Computed values

[DFT (PBEsol)] ScTaAl2 (Pmn2_1): volume = 18 Å³ per atom
[HSE06@PBE] SnS2, 2D sheet: electron affinity = 5.0 eV
[DFT (PBEsol)] WMoO6 (P4/mmm), at 5 GPa: volume = 13 Å³ per atom
[DFT (r2SCAN)] SiGe (I-4m2), +1% [110] uniaxial strain: energy relative to the unstrained cell = 0.828 meV/atom, uniaxial stress, positive in tension = 1.197 GPa
[PET-MAD-S 1.6 (machine-learned potential)] PaIr3 (Pm-3m), +2.4% biaxial strain in the (001) plane: volume = 17 Å³ per atom [experiment: unstrained PaIr3 (Pm-3m): volume = 16.57 Å³/atom (diffraction)]
[DFT (PBEsol)] ScLaSi2O7 (C2): mean electron effective mass = 2.06 electron masses
[DFT (PBE)] LiCuFBr (R3m) (remark: doubtful): static dielectric constant = 48
[DFT (PBE)] Na2TaNbO6 (C2/c): hole mass (harmonic mean over directions) = 2.463 m_e
[DFT (PBE)] Cr3CuN (Pm-3m) (remark: doubtful: a missing or small moment may come from starting with too little spin, or none): density of states within about 0.4 eV of the Fermi level = 1.236 states/eV per atom
[DFT (PBE)] Sc3YAlN5 (R3m): bulk modulus = 193 GPa
[DFT (PBEsol)] IrRh4Al5 (P4/m): volume = 13 Å³ per atom
[PET-MAD-S 1.6 (machine-learned potential)] AuBiNF (P3m1) (remark: doubtful: it includes the strain energy of another functional's geometry): formation energy = 0.1 eV per atom
[DFT (PBE)] ZrTi3O8 (P2/m), biaxial ε_∥ = -1.5%, (100) plane: hole mass (harmonic mean over directions) = 3.129 m_e, energy relative to the unstrained cell = 4.968 meV/atom, mean in-plane stress, positive in tension = -4.495 GPa
[DFT (PBE)] CrP (P6_3/mmc), optimized from the NiAs prototype (remark: doubtful: it includes the strain energy of another functional's geometry): energy relative to the Pnma structure = 45.43 meV/atom
[PET-OMAD-S+D3(BJ) (machine-learned potential)] In3Ga2AlAsN5 (P3m1), under an applied pressure of 2 GPa: volume = 14 Å³ per atom
[DFT (PBE)] MnFe2Co (P2/m): volume = 11 Å³ per atom
[DFT (PBEsol)] Ni3PdInBi (P3m1): formation energy = -0.1 eV per atom
[RPBE] InGa3Al2N6 (Cm), -1% [010] uniaxial strain: mean electron effective mass = 0.20 electron masses
[PW91] δ-HfN: volume = 12 Å³ per atom [experiment: volume = 11.53 Å³/atom (diffraction)]
[r2SCAN+rVV10] CoNi7SiGe7 (Cm), +2.25% biaxial strain parallel to (100), zero out-of-plane strain: calculated band gap = 0.0 eV
[DFT (PBE)] WC-type MoN (remark: doubtful: it includes the strain energy of another functional's geometry): energy relative to the P63mc structure = 97.26 meV/atom
[DFT (PBEsol)] Li2TaNbO6 (R-3), -1% [11-20] uniaxial strain: calculated band gap = 2.8 eV
[RPBE] CoNiSi4 (P4/nmm): density of states within about 0.4 eV of the Fermi level = 0.223 states/eV per atom
[DFT (PBE)] YAg2 (I4/mmm): formation energy = -0.3 eV per atom [experiment: formation enthalpy = -79.8 kJ/mol (high-temperature direct synthesis calorimetry)]